According to DFT (PBEsol), Ti5W (space group P4/mmm) has a DOS near E$_{F}$ (about ±0.2 eV) of 1.968 states/eV per atom, an orientationally averaged unscreened plasma frequency of 5.324 eV, an intraband plasma frequency ω$_{p}$ (E ∥ ab) of 6.029 eV, a free-carrier plasma energy in the c direction of 3.514 eV, a bulk resistivity × MFP, directional mean of 5.293 10⁻¹⁶ Ω m² and a ρλ perpendicular to the c-axis of 4.115 10⁻¹⁶ Ω m². According to AM05, ThCr2Si2-type LaCo$_{2}$P$_{2}$ (6 GPa) (remark: doubtful: it relaxed to a cell whose proportions differ from the given one's by over 8%) has a DOS near E$_{F}$ (about ±0.2 eV) of 0.536 states/eV per atom, an electron spin polarization in an energy window around E$_{F}$ of -3.29 % and a largest atomic spin magnetic moment of 0.664 Bohr magnetons. In the lab, LaCo2P2 (tetragonal, I4/mmm) at ambient pressure shows an ordered moment of 0.4 μB (for Co). At the HSE06 hybrid DFT level, PdAu (space group R-3m) shows a DOS near E$_{F}$ (about ±0.2 eV) of 0.408 states/eV per atom and an average Fermi velocity of 7.056 10⁵ m/s. At the LAK level, InScCu$_{2}$O$_{2}$Te$_{2}$ (space group P4mm) (10 GPa) shows a DOS near E$_{F}$ (about ±0.2 eV) of 0.199 states/eV per atom.